First-principles data

Calculations on LiCaAs (Pnma) with HSE06 hybrid DFT yield a volume of 20.5 Å³ per atom.
With r2SCAN meta-GGA, we obtain for RbTaWN4 (Pc) a volume of 22.1 Å³ per atom.
With r2SCAN meta-GGA, we obtain for La6PbSn (Fm-3m) a volume of 32.6 Å³ per atom.
Calculations on LiYSn (P63mc) with r2SCAN meta-GGA yield a volume of 23.3 Å³ per atom.
Calculations on RbSn2F5 (Fmm2) with r2SCAN+rVV10 yield a volume of 17.6 Å³ per atom.
Calculations on KNaB2O4 (R3) with r2SCAN meta-GGA yield a volume of 12.6 Å³ per atom.
With r2SCAN meta-GGA, we obtain for RbSr(CO3)F (P-6m2) a volume of 16.6 Å³ per atom. Experiment gives RbSr(CO3)F (P-6m2) a volume of 16.65 Å³/atom (293 K, diffraction).
With r2SCAN meta-GGA, we obtain for Sr3Cu2O6 (I4/mmm) a volume of 13.3 Å³ per atom.